Calculated properties

Crystal  Symmetry  System  Theory  Remark  Atomic volume [Å³/atom]  observed
Bi3Te2Se  P3m1  under biaxial strain of -0.8% in the (0001) plane  PET-MAD-S 1.6+D3(BJ) (machine-learned potential)  -  32.9  -
Pb2ZrNbO6  P4mm  -  MACE-MPA-0 (machine-learned potential)  -  14.9  -
Sc3Ga5BAl3N12  P31m  -2% biaxial strain in the (10-10) plane  PET-MAD-S 1.6 (machine-learned potential)  -  11.1  -
HgZnSeTe  R3m  -3% uniaxial strain along [0001]  PBE  -  29.6  -
anatase titanium dioxide  -  under biaxial strain of +2% in the (001) plane  GFN1-xTB (tight binding)  -  10.3  unstrained TiO2 (I41/amd): volume 11.36 Å³/atom (diffraction)
Sr2Ga3Al5  P2  under uniaxial strain of -3.6% in the [001] direction  PET-MAD-S 1.6 (machine-learned potential)  -  21.2  -
BaSrHfTiO6  F-43m  -  PET-OMat-S (machine-learned potential)  -  13.6  -
Pb2HfZrO6  I4mm  5 GPa  PBEsol  -  13.8  -
Mg2SnSiO6  R3  -  PBE+U  -  10.3  -
EuTiO2S  P4/mmm  -  PBEsol  -  14.6  -
SnGe3  R3m  under uniaxial strain of -1% in the [0001] direction  PBEsol  -  25.6  -
Mg2GeSnN4  Pc  under biaxial strain of +1% in the (001) plane  MACE-MPA-0 (machine-learned potential)  -  13.5  -
ScSr2TaO6  Pmm2  -  PET-OMat-S (machine-learned potential)  -  13.7  -
TaTi4C5  R-3m  +0.75% biaxial strain in the (0001) plane  PBEsol  -  10.2  -
magnesium germanium nitride  P3m1  under biaxial strain of +2% in the (0001) plane  PET-OMAD-S (machine-learned potential)  -  12.3  -
Ge2Si3  Cm  -  PBEsol  -  21.2  -
CeCuBi  F-43m  -  PBEsol  doubtful  24.1  -
Ba2ZrTiO6  P4mm  under biaxial strain of -3.6% in the (001) plane  PBE  -  14.3  -
β-AlGaO3  -  -  SevenNet-l3i5 (machine-learned potential)  -  10.4  -
MgCdSSe  P3m1  under biaxial strain of -0.8% in the (10-10) plane  AM05  -  25.8  -
CdZnS2  P-3m1  -  PBEsol  -  18.0  -
alpha-nickel(II) sulfide  -  -  PBEsol  -  12.8  volume 13.71 Å³/atom (300 K, diffraction)
Ba2LaTaO6  C2/m  under biaxial strain of +2% in the (001) plane  PBEsol  -  16.3  -
PdAl2Si2  P-3m1  -  PET-OMat-S (machine-learned potential)  -  17.4  -